DFT-HSE06 predicts that MnFePtPd in Imm2, no. 44 (remark: doubtful: it relaxed to a cell whose proportions differ from the given one's by over 8%) has a volume of 15.0 Å³ per atom.

DFT-r2SCAN predicts that AlBNP in P3m1, no. 156 has a volume of 11.4 Å³ per atom.

DFT-PBEsol predicts that HgCu7 in Fm-3m has a volume of 12.6 Å³ per atom.

SevenNet-0 (machine-learned potential) gives Y3Tl in Pm-3m (+0.75% biaxial strain in the (111) plane) a volume of 29.3 Å³ per atom.

DFT-r2SCAN gives Ag2VPO6 in C2/m, no. 12 a volume of 12.2 Å³ per atom. Experiment gives it a volume of 12.33 Å³/atom (diffraction).

DFT-HSE06 gives ZnTe in I4/m, no. 87 a volume of 34.6 Å³ per atom. Experimentally, ZnTe (F-43m) has a volume of 28.22 Å³/atom (diffraction).

DFT-PBEsol predicts that NiAs-type AlAs in P63/mmc (+2% biaxial strain in the (0001) plane) has a volume of 18.5 Å³ per atom. In experiments on unstrained AlAs (F-43m), the volume is 22.67 Å³/atom (diffraction).

HSE06+D3 predicts that C2H8FN4O4P in Cc, no. 9 ([001] axis strained uniaxially by -1%) has a volume of 9.2 Å³ per atom. In the lab, unstrained C2H8FN4O4P (Cc) shows a volume of 9.40 Å³/atom (120 K, diffraction).